Calculated properties

Q: What does DFT (r2SCAN) give for Al6Ir3Co3Ta4 in Fmm2, orthorhombic (Fmm2 order with 75% unlike pairs)?
A: The net spin moment is 0.35 μ_B/atom.

Q: What does PET-OMAD-S (machine-learned potential) give for Ga8Al4AsPSb10 in Cm?
A: The V/N is 27.5 Å3/atom.

Q: What does PET-OMat-S (machine-learned potential) give for HfTaSi in P-62m?
A: The K_0 is 170 GPa.

Q: What does vdW-DF-cx give for CrAg2 in Cmcm (remark: not the ground state)?
A: The DOS within ~0.2 eV of E_F is 0.511 states/eV per atom, the electron spin polarization in an energy window around E_F is 12.76 % and the largest atomic spin magnetic moment is 4.069 μB.

Task: estimate the DFT-PBEsol result for triuranium octaoxide (U3O8) in P-62m, hexagonal (started as Amm2).
Answer: E_form -3.15 eV per atom
In the lab, U3O8 (Amm2) shows a formation enthalpy of -3536 kJ/mol (298 K, combustion calorimetry).

Task: estimate the MEAM (force field) result for Co4FeCr3 in P2/m, monoclinic.
Answer: V/N 11.4 Å3/atom

Q: What does DFT (r2SCAN) give for Sn4SbAs2 in P1 (remark: doubtful: it includes the strain energy of another functional's geometry)?
A: The E_form is 0.02 eV per atom.

Task: estimate the hybrid DFT (HSE06) result for Ga2Te5 in I4/m (+1% uniaxial strain along [100]).
Answer: calculated direct band gap 1.715 eV
Experimentally, Ga2Te5 (I4/m) has a smallest direct gap of 1.36 eV (film, optical absorption corrected for scattering).

Task: estimate the PBEsol+DMFT result for copper(II) fluoride (CuF2) in Pa-3, cubic.
Answer: maximum long-time d-shell magnetic moment in the paramagnetic phase 0.962 μB and highest instantaneous on-site magnetic moment of the d electrons 0.982 μB

Q: What does hybrid DFT (HSE06) give for RuAl2 in I4/mmm (-0.5% uniaxial strain along [001])?
A: The V/N is 13.6 Å3/atom.

Q: What does DFT (LDA) give for ordered PbHg2S0.5Se2.5 in P3m1, trigonal (remark: doubtful: it includes the strain energy of another functional's geometry)?
A: The E_form is -0.23 eV per atom.

Task: estimate the rev-vdW-DF2 result for AgTa4 in I4/m, tetragonal.
Answer: DOS within ~0.2 eV of E_F 0.828 states/eV per atom

Task: estimate the PBEsol+DMFT result for RhNiCsCl6 in P-31m, trigonal.
Answer: maximum long-time d-shell magnetic moment in the paramagnetic phase 1.822 μB and highest instantaneous on-site magnetic moment of the d electrons 1.867 μB

Q: What does DFT-PBEsol give for bismuth(III) selenide (Bi2Se3) in P31c, trigonal (+1% biaxial strain in the (10-10) plane) (remark: doubtful: the gap is so narrow that the bands may be inverted)?
A: The m_e* is 0.24 m_e.
When unstrained Bi2Se3 (R-3m) is measured, the electron mass is 0.16 m_e (density-of-states, from transport, extrapolated to band edge).

Q: What does DFT-PBEsol give for In2Ge2Te7 in C2/m, monoclinic (remark: doubtful)?
A: The unit cell dimension b is 8.545 Å.

Task: estimate the PET-MAD-S 1.6 (machine-learned potential) result for TaW7 in P4/mmm (remark: without LO-TO splitting).
Answer: ω_max(Γ) 198 cm-1

Q: What does r2SCAN+SOC give for GaHf4O8 in F-43m, cubic (-0.5% biaxial strain in the (001) plane)?
A: The calculated band gap is 0.00 eV.

Task: estimate the DFT (r2SCAN) result for Sr5N2Se2 in C2/m, monoclinic.
Answer: E_form -1.38 eV per atom

Q: What does DFT (r2SCAN) give for Zn2LaGeC in Cmcm, orthorhombic (-0.8% biaxial strain in the (001) plane)?
A: The spectral reflectance at 589 nm is 43.69 %, the n at 589 nm is 2.999, the extinction coefficient at 589 nm is 2.305, the n at 193 nm is 1.312 and the extinction coefficient at 193 nm is 2.063.

Q: What does DFT-PBEsol give for Zn4RhSc5 in P4/mmm, tetragonal?
A: The V/N is 17.6 Å3/atom.

Q: What does PET-OMat-S (machine-learned potential) give for VSnS4 in I-4?
A: The C44 is 9.61 GPa, the isotropic Poisson ratio (VRH) is 0.214, the aggregate compressional wave velocity V_P is 2.464 km/s, the polycrystalline transverse sound velocity is 1.486 km/s and the Debye temperature derived from elastic moduli is 160.4 K.

Q: What does DFT (LDA) give for ordered CsSrP0.5As0.5 in P4mm, tetragonal?
A: The E_form is -0.95 eV per atom.

Task: estimate the hybrid DFT (HSE06) result for Mo4Bi3AlN12 in C2, monoclinic.
Answer: calculated direct band gap 1.780 eV

Q: What does DFT-PBEsol give for Al2GaScO6 in P-3m1, trigonal?
A: The K_0 is 210 GPa.